First-principles data

compound & space group & system & theory & remark & result & measured \\
\hline
Mg$_{4}$ZnSe$_{5}$ & I$\bar{4}$, tetragonal & temperature: 300, mass of: Zn, mass: 112.4 & Boltzmann equation in r²SCAN+rVV10, with Zn's mass set to 112.4 & - & r2SCAN Boltzmann-transport lattice thermal conductivity κ$_{lat}$ at 300 K, averaged over x, y and z, with the mass of one element artificially changed 9.45 W/mK; phonon thermal conductivity κ$_{ph}$ in the highest-κ direction at 300 K, from the Boltzmann equation with r2SCAN and a modified mass for one element 9.68 W/mK; lattice thermal conductivity along the least conductive direction at 300 K (BTE, r2SCAN, one element's atomic mass modified) 8.99 W/mK; lattice thermal conductivity anisotropy κ$_{max}$/κ$_{min}$ at 300 K with one element's mass changed (BTE, r2SCAN) 1.08; isotopically pure average lattice thermal conductivity at 300 K (r2SCAN, BTE, one element's mass changed) 9.95 W/mK; mean phonon Γ/ω at 300 K (r2SCAN BTE, atomic mass of one species altered) 0.75 % & - \\
Fe$_{9}$O$_{10}$ & P$\bar{1}$, triclinic & gap: own, wavelength: 633, thickness: 200 & r²SCAN+U with independent particles and r²SCAN+U's gap & - & spread in the absorption edge across light polarizations 1.16 eV; absorption coefficient at 633 nm 4.55 per μm; theoretical maximum solar cell efficiency for a film 200 nm thick 22.8 %; independent-particle electronic dielectric constant 5.75 & - \\
Zn3BeS4 & I-42m & - & B3LYP & - & volume per atom 19.1 Å³ per atom & - \\
Sr9Ni7O21 & R-3c & - & r²SCAN+U, Reuss's bound at 300 K & - & Reuss bound on the bulk modulus at T = 300 K calculated with r²SCAN+U 109.3 GPa & - \\
BaRhSn(101) slab & Pnma, orthorhombic & - & DFT-r2SCAN & - & specific surface energy 0.41 J/m^2 & - \\
KAl2Ge2 & I4/mmm & - & DFT-r2SCAN & - & shear modulus 15 GPa; elastic modulus 38 GPa & - \\
tetragonal BaO2 & I4/mmm & - & DFT-r2SCAN & - & calculated density 5.65 g/cc; E$_{compound}$ − E$_{competing}$ phases -188 meV/atom; cohesive energy per atom 4.66 eV/atom & density 5.43 g/cm³ (tetragonal) \\
copper zinc silicon sulfide & Pmn2$_{1}$, orthorhombic & - & r²SCAN's bands fitted to HSE06's (with spin-orbit coupling) & - & E$_{g}$ used (HSE06+SOC) 2.67 eV & - \\
Y$_{2}$Mo$_{2}$C$_{3}$ & C2/m, monoclinic & - & r²SCAN, at 300 K with vibrations & - & mean atomic volume at T = 300 K (r²SCAN, lattice vibrations included) 14.96 Å³ per atom & - \\
Ba$_{2}$La$_{2}$O$_{5}$(001) slab & Pnma, orthorhombic & - & DFT-r2SCAN & perhaps lowered by a distortion & specific surface energy 0.71 J/m^2 & - \\
Sc6Pt5Ag & Immm & - & DFT-r2SCAN & - & bulk modulus B 139 GPa & - \\
Be2TeSe & I-42d & - & Boltzmann equation in the hybrid HSE06 & - & coherence fraction κ$_{C}$/κ$_{L}$ at 300 K (HSE06, BTE) 0.43 %; lattice thermal conductivity anisotropy κ$_{max}$/κ$_{min}$ at 300 K (HSE06) 1.02; κ$_{L}$ along the lowest-κ$_{L}$ direction (HSE06, 300 K) 46.09 W/mK; HSE06 average phonon linewidth-to-frequency ratio at 300 K 0.2 %; average lattice thermal conductivity at 300 K from the Boltzmann transport equation (HSE06) 46.33 W/mK & - \\
In3SnI5 & P212121 & (001) surface & r²SCAN+rVV10 & - & specific surface energy 0.22 J/m^2 & - \\
orthorhombic CaVO3 & Pnma & - & DFT-r2SCAN & - & minimum plasma energy ħω_p over all directions 1.86 eV; ω$_{p}$ (maximum over directions) 2.55 eV; plasma frequency along the a axis 2.16 eV; unscreened plasma frequency along b 2.55 eV; ω$_{p}$ (E ∥ c) 1.86 eV; rms Fermi velocity 2.50 10⁵ m/s & - \\
Mn$_{3}$Ta$_{2}$O$_{8}$ & I4$_{1}$/a, tetragonal & - & r²SCAN+U & - & volume per atom 12.0 Å³ per atom & volume 11.81 Å³/atom (100 K, diffraction) \\
InAl$_{3}$N$_{4}$ & Cm, monoclinic & - & DFT-r2SCAN & - & hydrostatic piezoelectric strain constant 0.4 pC/N; max. piezoelectric shear coefficient d$_{shear}$ 7.1 pC/N; largest squared coupling factor of the thickness-shear mode 6.4 % & - \\
CoAl3O6 & R3 & - & r²SCAN, with a whole hole & - & X-ray absorption cross section at the first maximum of the oxygen K edge in the full-core-hole approximation 0.518 Mb; full-core-hole first-peak position in O 1s XAS 531.49 eV; position of the first maximum in the first derivative of the full-core-hole O K-edge XAS spectrum 531.0 eV; position of the most intense feature in the oxygen K-edge spectrum calculated with a full 1s hole 538.3 eV & - \\
La$_{4}$Pb$_{2}$O & I4/mmm, tetragonal & - & DFT-r2SCAN & - & intermediate principal plasma energy normalized to the largest 1; total solar absorptance of a smooth, flat surface 54 %; luminous transmittance in daylight (10 nm film) 34 %; localized surface plasmon resonance quality factor −ε$_{1}$/ε$_{2}$ at 633 nm 0.00; optical reflectance for 633 nm light 41 %; reflectance difference between polarizations at 633 nm 5 points & - \\
Hf$_{4}$NbC$_{4}$(310) slab & I4/m, tetragonal & - & DFT-r2SCAN & - & E$_{vac}$ − E$_{F}$ 3.66 eV & - \\
CdZnTe$_{2}$ & P$\bar{4}$m2, tetragonal & - & Boltzmann equation in r²SCAN+rVV10 & - & Wigner coherence term as a fraction of the total lattice thermal conductivity at 300 K (r2SCAN, Boltzmann transport) 1.00 %; highest-to-lowest directional ratio of lattice thermal conductivity κ$_{l}$ at 300 K obtained by solving the BTE with r2SCAN force constants 1.16; 300 K lattice thermal conductivity (LTC) in the lowest-κ direction from r2SCAN Boltzmann transport calculations 5.11 W/mK; average phonon linewidth-to-frequency ratio at 300 K from the Boltzmann transport equation with r2SCAN 1.50 %; direction-averaged lattice thermal conductivity κ$_{L}$ at 300 K from dispersion-corrected r2SCAN 5.66 W/mK & Cd0.5Zn0.5Te (alloy, F-43m): thermal conductivity 2.473 W/(m K) (295 K, photopyroelectric diffusivity and effusivity) \\
Mg$_{2}$Ge$_{3}$O$_{8}$ & C2/m, monoclinic & - & DFT-r2SCAN & - & high-frequency relative permittivity 3.30; frequency of the lowest-lying optic mode at the zone centre 176 cm⁻¹; maximum zone-center phonon frequency with LO-TO splitting 780 cm⁻¹ & - \\
In$_{3}$GaO$_{6}$(21$\bar{3}$1) slab & R$\bar{3}$, rhombohedral & - & r²SCAN+rVV10 & may be polar & specific surface energy 1.46 J/m^2 & - \\
magnesium metasilicate ilmenite & - & - & Boltzmann equation in r²SCAN & - & Wigner coherence term as a fraction of the total lattice thermal conductivity at 300 K (r2SCAN, Boltzmann transport) 1.86 %; maximum-to-minimum directional phonon thermal conductivity ratio at 300 K from the r²SCAN functional 1.4; lattice thermal conductivity along the least conductive direction at 300 K (r2SCAN) 20.13 W/mK; average frequency-normalised phonon broadening at 300 K at the r2SCAN level 0.9 %; directionally averaged lattice thermal conductivity κ$_{L}$ at 300 K from the r2SCAN phonon BTE 25.44 W/mK & MgSiO3 (enstatite, Pbca): thermal conductivity 4.34 W/(m K) (293 K) \\
barium antimonate & P$\bar{3}$1m, trigonal & - & an optimally tuned hybrid (PBE-based) & - & optimally tuned α$_{SR}$ 26.0 %; spread of the Wannier function used for tuning 0.94 Å² & - \\